Calculated properties

rMGGAC predicts that rhombohedral RbLaO2 [R-3m] has an effective mass of electrons of 0.68 m₀.
TPSS predicts that tetragonal TiMo5Ge2 [P-4m2] (remark: doubtful: it includes the strain energy of another functional's geometry) has an E_form of -0.3 eV per atom.
PBEsol predicts that cubic Ta3VC4 [Pm-3m] has a D(E) averaged from about 0.2 eV below to about 0.2 eV above EF of 0.437 states/eV per atom.
HSE06 predicts that rhombohedral Ga3Al5P7As [R3m] (ε_biax = -0.75% in the (0001) plane) has a lattice strain perpendicular to the (0001) planes of 0.360 %.
HSE06+D3 gives orthorhombic carbon dioxide [Pnma] (2 GPa) a softest optical mode frequency at q = 0 (negative if unstable) of 55.11 cm^-1.
As measured, TmBi2O4Cl (P4/mmm) has a volume of 16.29 Å³/atom (diffraction). SevenNet-l3i5 (machine-learned potential) gives tetragonal TmBi2O4Cl [P4/mmm] a volume of 17 Å³ per atom.
vdW-DF-C09 predicts that monoclinic Cd4Mg3ZnS2Te6 [Cm] has an effective mass of electrons of 0.12 m₀.
PBEsol predicts that orthorhombic RuAg6Pd2 [Immm] has a volume of 16 Å³ per atom.
vdW-DF3-opt2 gives tetragonal ScPt2Au [P4/mmm] a D(E) averaged from about 0.2 eV below to about 0.2 eV above EF of 0.138 states/eV per atom.
r2SCAN+SOC predicts that orthorhombic TiMo3 [Immm] (remark: doubtful: it includes the strain energy of another functional's geometry) has an E_form of -0.1 eV per atom.
MACE-MPA-0 (machine-learned potential) predicts that SrVSb2 [R-3m] (remark: doubtful: it relaxed to a cell whose proportions differ from the given one's by over 8%; without LO-TO splitting) has a top zone-centre optical mode of 171 cm^-1.
PBEsol predicts that Ti2PtCuAl2 [P-6m2] (-2.4% uniaxial strain along [1-100], other dimensions held) has a D(E) averaged from about 0.2 eV below to about 0.2 eV above EF of 0.838 states/eV per atom, an energy relative to the unstrained structure of 7.864 meV atom⁻¹ and a tension-positive uniaxial stress of -7.330 GPa.